According to PW91, Sc2BN3 (space group P-3m1) (remark: without LO-TO splitting) has a highest zone-center phonon of 736 cm⁻¹.
At the PBEsol level, Bi2 Fe1 O6 Ru1 (space group C2/m, No. 12) shows a density of states within about 0.2 eV of the Fermi level of 0.620 states/eV per atom, a spin polarisation near the Fermi level of -30.48 % and a largest spin moment on one atom of 3.228 μB.
At the r2SCAN level, Al1 In3 N6 Sc2 (space group Pmmm, No. 47) shows a lattice constant a of 3.186 Å, a lattice constant b of 4.582 Å, a lattice constant c of 9.563 Å, a density of 6.487 g/cm³ and a mean distance to the nearest neighbour of 2.234 Å.
According to PBEsol, YScO3 (space group R32) has a static dielectric constant of 18.8. When YScO3 (amorphous) is measured, the static permittivity is 17 (film).
According to PBEsol, MgBe2P2 (space group P-3m1) has a volume of 14.1 Å³ per atom.
According to PET-OMAD-S (machine-learned potential), TaNbN2 (space group Imm2) (-2% biaxial strain in the (100) plane) has a volume of 10.4 Å³ per atom.
At the HSE06@PBE level, alumina (space group R3m, No. 160) shows a calculated band gap of 5.80 eV. In the lab, Al2O3 (phase not stated) shows a band gap of 8.86 eV (perpendicular).
According to PET-OMAD-S (machine-learned potential), rock-salt boron phosphide has a volume of 9.8 Å³ per atom. When BP (F-43m) is measured, the volume is 11.77 Å³/atom (diffraction).
According to HSE06@PBE, O2 S1 Zn3 (space group Cmc2_1, No. 36) (under biaxial strain of +1% in the (001) plane) has a calculated smallest direct gap of 2.621 eV.
According to WC, Cd1 Se2 Zn1 (space group P3m1, No. 156) (remark: doubtful: it includes the strain energy of another functional's geometry) has an energy relative to the R3m structure of 2.75 meV/atom.
At the PET-OMAD-S (machine-learned potential) level, marcasite iron disulfide (under biaxial strain of -1% in the (001) plane) shows a lowest optical phonon at the zone centre (negative if imaginary) of 198.5 cm⁻¹.
According to PBEsol, delta1-molybdenum mononitride (under biaxial strain of +3% in the (0001) plane) has a volume of 10.3 Å³ per atom. In experiments on unstrained MoN (P63mc), the volume is 10.01 Å³/atom (diffraction).
According to GFN1-xTB (tight binding), Mo2 S1 Se3 (space group P3m1, No. 156) (remark: doubtful: it relaxed to a cell whose proportions differ from the given one's by over 8%) has a volume of 19.6 Å³ per atom.
At the r2SCAN+D3(BJ) level, Hf1 S4 Sn1 (space group P-3m1, No. 164) shows an electron effective mass of 0.47 electron masses.
According to PBEsol+D3(BJ), BaMgC2O6 (space group R-3m) has a calculated smallest direct gap of 4.059 eV.
According to revTPSS, Pd6AlBBi (space group P-6) has a density of states within about 0.2 eV of the Fermi level of 0.308 states/eV per atom.